DFT results

Formula	Symmetry	Case	Theory	Remark	Result	expt.
YIn2AlO6	R3	+0.8% uniaxial strain along [0001]	PBEsol	-	cell volume per atom 12.0 A^3/atom	-
ordered In₀.₅Ga₀.₅Sb	Cm	-	MS2	doubtful: it includes the strain energy of another functional's geometry	ΔHf -0.09 eV per atom	-
ordered GeHf₀.₅Zr₀.₅O₃	P4/mmm	-	AM05	doubtful	me* 0.28 mₑ	-
NiCu3Al8	C2	-	optB88-vdW	-	computed band gap 0.00 eV	-
CsV₂P₂	I4/mmm	-	PET-OMat-S (machine-learned potential)	-	Hill shear modulus 21.13 GPa; aggregate Young's modulus Y (VRH) 53.16 GPa; elastic modulus C11 63.56 GPa; elastic modulus C12 46.67 GPa; elastic modulus C13 12.44 GPa; elastic modulus C33 64.63 GPa	-
SnReS₄	P6̄m2	-	LDA	-	electronic density of states near the Fermi level (within about 0.2 eV) 0.368 states/eV per atom	-
LaIrGe₃	I4mm	-1% biaxial strain in the (001) plane	PBEsol	-	cell volume per atom 19.4 A^3/atom	-
boron nitride (BN)	P6₃/mmc	started as NiAs type	PBEsol	-	computed minimum direct energy gap 5.126 eV	BN (hexagonal (layered), P63/mmc): smallest direct gap = 6.42 eV (film, 300 K, photocurrent excitation spectroscopy)
SnSiO4	Cmmm	-	HSE06	-	computed band gap 3.59 eV	-
nickel orthosilicate spinel	-	spins ferromagnetic	PBE+U	-	maximum local spin moment 1.772 Bohr magnetons	Ni2SiO4 (Pnma): ordered moment = 2.03 μB (for Ni, 2 K, neutron powder diffraction)
hexagonal Rb3Sb	P63/mmc	-1.5% uniaxial strain along [1-100]	MACE-MPA-0 (machine-learned potential)	-	energy relative to the unstrained structure 0.353 meV atom⁻¹; uniaxial stress σ (positive in tension) -0.153 GPa	-
InGaNAs	Pm	+1% uniaxial strain along [010], other dimensions held	PBE+D4	-	electronic density of states near the Fermi level (within about 0.2 eV) 0.098 states/eV per atom	-
GeBi₄Te₇	P3̄m1	+1% biaxial strain in the (0001) plane	LDA	-	computed minimum direct energy gap 0.284 eV	unstrained GeBi4Te7 (P-3m1): band gap = 0.22 eV (0 K)
Zn₃SeTe₂	Immm	-	PET-OMat-S (machine-learned potential)	-	ΔHf -0.24 eV per atom	-
AuYO₂	P3m1	-	MACE-MPA-0 (machine-learned potential)	doubtful; without LO-TO splitting	top zone-centre optical mode 417 cm-1	-
ordered K₀.₅Cs₀.₅Cl₀.₅I₀.₅	P4/mmm	at 2 GPa	PBEsol+D3	-	cell volume per atom 39.6 A^3/atom	-